| compound | space group | case | method | result | measured |
|---|---|---|---|---|---|
| HgGeBi2 | P3m1, No. 156 | - | PBEsol | density 8.229 g/cm³; mean distance to the nearest neighbour 2.784 Å; lattice constant a 4.628 Å; lattice constant c 7.519 Å; mean distance from the Ge site to its 4 nearest neighbours 2.829 Å | - |
| kesterite Cu2ZnSnSe4 | I-4 | - | PBEsol | density 5.727 g/cm³; mean distance to the nearest neighbour 2.422 Å; lattice constant a 5.665 Å; lattice constant c 11.33 Å; mean distance from the Se site to its 4 nearest neighbours 2.456 Å | density = 5.68 g/cm³ (tetragonal, experimental), a = 5.682 Å (powder XRD) |
| δ1-molybdenum mononitride | - | - | PBE | density 8.970 g/cm³; mean distance to the nearest neighbour 2.186 Å; lattice constant a 2.871 Å; lattice constant c 2.851 Å; mean distance from the Mo site to its 6 nearest neighbours 2.186 Å | a = 2.86, c = 2.804 Å (WC type); MoN (hexagonal): density = 9.18 g/cm³ (theoretical (full) density) |
| Nb5As6 | P63/mcm, No. 193 | - | r2SCAN | density 7.313 g/cm³; mean distance to the nearest neighbour 2.598 Å; lattice constant a 6.271 Å; lattice constant c 12.19 Å; mean distance from the As site to its 5 nearest neighbours 2.617 Å | - |
| zinc-blende cadmium(II) selenide | - | under biaxial strain of -1% in the (001) plane | PBEsol | density 5.663 g/cm³; mean distance to the nearest neighbour 2.632 Å; shortest distance from Se to its first shell of neighbours 2.632 Å; longest distance from Se to its first shell of neighbours 2.632 Å; strain normal to the (001) plane 1.428 % | unstrained CdSe (zincblende, F-43m): density = 5.74 g/cm³ (300 K) |
| AuGaO2 | R-3m, No. 166 | - | PBEsol | density 10.35 g/cm³; mean distance to the nearest neighbour 2.018 Å; lattice constant a 3.001 Å; lattice constant c 18.43 Å; mean distance from the Ga site to its 6 nearest neighbours 1.999 Å | - |
| Lu4P2O3 | P-6m2 | - | PBEsol | density 9.103 g/cm³; mean distance to the nearest neighbour 2.338 Å; lattice constant a 6.926 Å; lattice constant c 3.555 Å; mean distance from the Lu site to its first shell of neighbours 2.294 Å | - |
| CdCoTe2 | P-4m2, No. 115 | - | PBE | density 5.828 g/cm³; mean distance to the nearest neighbour 2.641 Å; lattice constant a 4.395 Å; lattice constant c 6.293 Å; mean distance from the Co site to its 4 nearest neighbours 2.572 Å | - |
| PbAl2HfO6 | P-3m1, No. 164 | - | PBE | density 7.161 g/cm³; mean distance to the nearest neighbour 1.943 Å; lattice constant a 3.481 Å; lattice constant c 11.84 Å; mean distance from the Hf site to its 8 nearest neighbours 2.188 Å | - |
| NiCu5 | R-3m, No. 166 | - | PBE | density 7.351 g/cm³; mean distance to the nearest neighbour 2.383 Å; lattice constant a 3.935 Å; lattice constant c 19.03 Å; mean distance from the Ni site to its 8 nearest neighbours 2.386 Å | - |
| Au2Ta2P3Cl3 | Amm2, No. 38 | - | PBE | density 8.095 g/cm³; mean distance to the nearest neighbour 2.488 Å; lattice constant a 9.180 Å; lattice constant b 3.209 Å; lattice constant c 13.30 Å; mean distance from the Au site to its 4 nearest neighbours 2.572 Å | - |
| NbTiN | Pmn21, No. 31 | - | PBE | density 6.630 g/cm³; mean distance to the nearest neighbour 2.101 Å; lattice constant a 2.997 Å; lattice constant b 5.334 Å; lattice constant c 4.849 Å; mean distance from the Nb site to its 3 nearest neighbours 2.173 Å | - |